DFT results

| crystal | symmetry | measured | functional | calculated bandgap [eV] |
|---|---|---|---|---|
| pyrochlore Hg2Ta2O7 | - | band gap 1.8 eV | DFT-HSE06 | 2.10 |
| SrLa2Se4 | I-42d | - | DFT-HSE06 | 2.66 |
| MgB2C2 | Cmce | - | GW (G0W0 from r2SCAN) | 2.02 |
| Co2TeO6 | R-3 | - | r2SCAN+U+rVV10 | 2.92 |
| SrGa12O19 | P63/mmc | - | DFT-r2SCAN | 2.90 |
| Co16Ni13 | I-43m | - | DFT-r2SCAN | 0.00 |
| CsTi3SnBi4 | P6/mmm | - | r2SCAN+rVV10 | 0.00 |
| Cu2MgSiTe4 | I-42m | - | HSE06 with spin-orbit coupling | 1.35 |
| CaMgTe2 | P-3m1 | - | DFT-HSE06 | 2.25 |
| magnesium carbodiimide (MgCN2) | R-3m | - | DFT-HSE06 | 5.08 |
| BaH2S4 | P2_1 | - | an optimally tuned hybrid with spin-orbit coupling | 3.39 |
| lanthanum(III) tungstate (La2W3O12) | C2/c | - | DFT-HSE06 | 5.38 |
| LiSr2BiTe | P63/mmc | - | DFT-HSE06 | 1.50 |
| W2Re3O2N8H5 | Cm | - | DFT-HSE06 | 1.11 |
| vaterite-type YBO3 | C2/c | - | DFT-HSE06 | 7.19 |
| ScInSe2 | R-3m | - | DFT-HSE06 | 0.48 |
| Be4BCl3F8 | Amm2 | - | DFT-HSE06 | 6.06 |
| HfP2S6 | P42/m | - | DFT-HSE06 | 2.75 |
| CaMgNiH4 | P2_13 | - | DFT-HSE06 | 2.86 |
| zinc(II) oxide (ZnO) | P6cc | ZnO (wurtzite, P63mc): band gap 3.2 eV | DFT-HSE06 | 2.74 |
| Ti3(CN2)N3 | Pmmm | - | DFT-r2SCAN | 0.00 |
| gallium orthoarsenate (GaAsO4) | I-4 | - | DFT-HSE06 | 5.72 |
| LaTh | P4/mmm | - | DFT-r2SCAN | 0.00 |
| Fe2TiSi | Fm-3m | Fe2TiSi (full Heusler L2_1, Fm-3m): band gap 0.4 eV (film, 300 K, optical absorption) | DFT-HSE06 | 1.93 |